Computed values

KLaYPt6 (P-3m1) / DFT (r2SCAN) / V/N: 20 Å³/atom
orthorhombic Sc<sub>2</sub>Zr<sub>2</sub>Ge<sub>3</sub>Se (Cmcm) / DFT (r2SCAN) / V/N: 19 Å³/atom
tetragonal BaSc<sub>31</sub>S<sub>32</sub> (P4mm) / DFT (r2SCAN) / V/N: 18 Å³/atom
Ge23MoN32 (R-3m) / r2SCANh / V/N: 10 Å³/atom
rhombohedral RbSc<sub>4</sub>As<sub>3</sub>Te<sub>2</sub> (R-3m) / DFT (r2SCAN) / V/N: 25 Å³/atom
hexagonal La₃AgSnS₇ (P6₃) / DFT (r2SCAN) / V/N: 24 Å³/atom
hexagonal Cs<sub>2</sub>Pd<sub>9</sub>Ge<sub>2</sub>Si<sub>2</sub> (P-62m) / DFT (r2SCAN) / V/N: 21 Å³/atom
rhombohedral Co<sub>5</sub>Cu<sub>3</sub>Al<sub>7</sub>Si (R3m) / DFT (r2SCAN) / V/N: 12 Å³/atom
orthorhombic NaBiS<sub>2</sub> (Cmme) / r2SCAN+rVV10 / V/N: 23 Å³/atom
hexagonal Mo<sub>3</sub>Fe<sub>3</sub>SiP<sub>2</sub> (P-62m) / DFT (r2SCAN) / V/N: 12 Å³/atom
tetragonal Mo<sub>8</sub>Ge<sub>8</sub>Si<sub>7</sub>As (I4mm) / DFT (r2SCAN) / V/N: 14 Å³/atom
orthoferrite YFeO<sub>3</sub> / DFT-PBEsol / V/N: 11 Å³/atom; vs experiment: volume = 11.19 Å³/atom (diffraction)
1T-VS<sub>2</sub> (P-3m1) / r2SCAN+D4 / V/N: 18 Å³/atom
triclinic Ba<sub>4</sub>Ti<sub>11</sub>O<sub>26</sub> (P1) / r2SCAN+rVV10 / V/N: 13 Å³/atom
monoclinic B<sub>3</sub>AsP<sub>2</sub> (Cc) / r2SCAN+rVV10 / V/N: 12 Å³/atom
triclinic Hg<sub>30</sub>Be<sub>8</sub>SnTcSe<sub>40</sub> (P1) / r2SCAN+rVV10 / V/N: 26 Å³/atom
tetragonal Ca<sub>3</sub>Ga<sub>2</sub>Sn<sub>3</sub>O<sub>12</sub> (I4<sub>1</sub>/acd) / DFT (r2SCAN) / V/N: 13 Å³/atom
Pd4Cu3Al9 (P-3m1) / DFT (r2SCAN) / V/N: 15 Å³/atom
tetragonal Ni<sub>2</sub>Pt<sub>3</sub> (I4/mmm) / DFT (r2SCAN) / V/N: 14 Å³/atom
orthorhombic CaNiO<sub>3</sub> (Pnma) / DFT (r2SCAN) / V/N: 11 Å³/atom
cubic Co<sub>8</sub>Si<sub>15</sub>As (F-43m), ISPIN = 1 / DFT (r2SCAN) / V/N: 13 Å³/atom
monoclinic TaW<sub>3</sub>Ir<sub>4</sub>Pt<sub>4</sub> (C2/m) / DFT (r2SCAN) / V/N: 15 Å³/atom
orthorhombic NiRh<sub>3</sub>O<sub>8</sub> (Fmmm) / DFT (r2SCAN) / V/N: 10 Å³/atom
cubic Tm<sub>3</sub>YBi<sub>4</sub> (Pm-3m) / DFT (r2SCAN) / V/N: 31 Å³/atom